Simulation summary

MgV2O4 (P3m1, no. 156), Mn(V) (site 6 of 6), 1-in-12 replacement / vdW-DF-cx / electronic DOS in a window of about ±0.4 eV centered on the Fermi energy 0.601 states/eV per atom / near-EF spin polarization 88.34 % / total spin magnetic moment of the cell 25.88 μ_B / largest atomic spin magnetic moment 4.408 μ_B
Y3GeC (Cmcm, no. 63), (100) slab, t_film = 3.7 Å / HSE06 hybrid DFT / electronic DOS in a window of about ±0.4 eV centered on the Fermi energy 0.667 states/eV per atom
zirconium(I) chloride (ZrCl), Cl(Zr)[0] in a sheet, 36-atom simulation cell / vdW-DF2 (remark: doubtful) / E_vac − EF 4.55 eV
Sc2Pt2Ga (Immm), (100) surface, 6.3 Å film / HSE06 hybrid DFT / computed bandgap 0.00 eV
MgZrTiO5 (C2/m, no. 12), (001) slab, t_film = 10.2 Å / r2SCAN meta-GGA / specific surface energy 1.69 J/m²
Cs2PdH2 (Pnnm, no. 58), (001) slab, t_film = 16.3 Å / HISS+SOC / CBM depth below vacuum 0.93 eV
Sr5Ge2Sb (Fmmm), neutral Sb-on-Ge antisite, 32-atom cell / r2SCAN meta-GGA / electronic DOS in a window of about ±0.4 eV centered on the Fermi energy 0.321 states/eV per atom
BiAlO3, (001) slab, thickness: approx. 10 Å, indexing: ordered cell, substitution: La for outermost Bi / DFT-LDA / ionization potential 5.74 eV
Au6Ag (P4/mmm, no. 123), Zn(Ag), 1-in-4 replacement / GGA-PBEsol (remark: doubtful) / ΔE_sub -0.40 eV
ScInGaN3 (Cc, no. 9), V(In)[0], 36 atoms per supercell, pure elements as reference / PET-OMat-S (machine-learned potential) / formation energy E_f 5.90 eV
WMo2Al (P4_2/mmc, no. 131) / optB88-vdW / electronic DOS in a window of about ±0.4 eV centered on the Fermi energy 0.434 states/eV per atom
rutile-type tungsten(IV) oxide, (101) slab, t_film = 4.7 Å / GGA-PBEsol / specific surface energy 1.40 J/m²
Sb3Te2 (R-3m), (11-20) surface, 10.5 Å film / r²SCAN+SOC (remark: doubtful: it includes the strain energy of another functional's geometry) / specific surface energy 0.43 J/m²
PtNi2Cu3 (P3m1, no. 156), (11-20) slab, t_film = 3.9 Å / r2SCAN meta-GGA (remark: doubtful) / E_vac − EF 4.55 eV
VPd3Cu2 (P4/mmm), (110) surface, 11.6 Å film / HSE06 hybrid DFT / E_vac − EF 4.70 eV
CdI2 (P-3m1) / HSE06+D3 / unit-cell parameter a 4.276 Å / c-axis length 56.45 Å / crystallographic density Dx 5.444 g/cm^3 / mean nearest-neighbour distance 3.001 Å / average interlayer distance d 7.056 Å; vs measured: a = 4.24, c = 54.68 Å (diffraction); CdI2 (α (C6), P-3m1): density 5.67 g/cm³
Fe2ZrSi2 (I4/mmm, no. 139), (100) slab, t_film = 7.6 Å / MACE-MPA-0 (machine-learned potential) / specific surface energy 2.28 J/m²
LaHfP2 (R-3m, no. 166), P(i)[0], 28-atom simulation cell / r2SCAN meta-GGA / maximum host-atom displacement 0.185 Å
BaPd6Si4 (P-6m2, no. 187), As(Si) (8-fold site), 1-in-12 replacement / GGA-PBEsol / electronic DOS in a window of about ±0.4 eV centered on the Fermi energy 0.435 states/eV per atom
CaPt2GeSi (P4/nmm, no. 129), (100) slab, t_film = 12.7 Å / GGA-PBEsol / specific surface energy 0.98 J/m²
Fe4TiSi3 (P4/mmm, no. 123), N(Si) (site 3 of 3), 1-in-12 replacement / r2SCAN meta-GGA / unit-cell parameter a 3.944 Å / c-axis length 5.553 Å / mean distance between the dopant and its 8 nearest neighbours 2.327 Å / lattice volume change on a per-atom basis 1.024 %
Zr3Hf3Ge2P (P-62m, no. 189) / DFT-LDA / computed bandgap 0.00 eV
CaSe2O5 (C2/c), neutral Cu interstitial, 32-atom cell / r2SCAN meta-GGA / total spin magnetic moment of the cell 1 μ_B
Y2Cr2CSi2 (C2/m), Sb substituting for Si, 1 in 8 / HSE06 hybrid DFT / electronic DOS in a window of about ±0.4 eV centered on the Fermi energy 0.338 states/eV per atom
PoO2 (Fm-3m), Te substituting for Po, 1 in 16 / r²SCAN0 / computed largest gap near EF 3.231 eV / computed occupied-unoccupied gap 3.231 eV
GdRuO4 (P2_1/c, no. 14) / GGA-PBEsol (remark: not the ground state) / shortest nearest-neighbor distance 1.893 Å
Ta3Mo (P2_1/m, no. 11), (010) slab, t_film = 9.2 Å / rev-vdW-DF2 / E_vac − EF 5.03 eV
PtAuGa2, (110) slab, thickness: approx. 9 Å, indexing: ordered cell, substitution: In for outermost Ga / HSEsol / E_vac − EF 4.02 eV
IrPtSi4 (Fddd), Al substituting for Si, 1 in 16 / GGA-PBEsol / ΔE_sub -0.49 eV
RhCo2Ni9 (P4/mmm, no. 123), V(Ni)[0] (site 2 of 4), 48 atoms per supercell, pure elements as reference / r2SCAN meta-GGA / formation energy E_f 1.74 eV
Mg6In8Ga (R-3, no. 148), In(i)[0], 30 atoms per supercell, pure elements as reference / r2SCAN meta-GGA (remark: doubtful: it includes the strain energy of another functional's geometry) / formation energy E_f 0.36 eV
bcc elemental tantalum / DFT-LDA / computed bandgap 0.00 eV; vs measured: band gap 0 eV (a metal, no gap)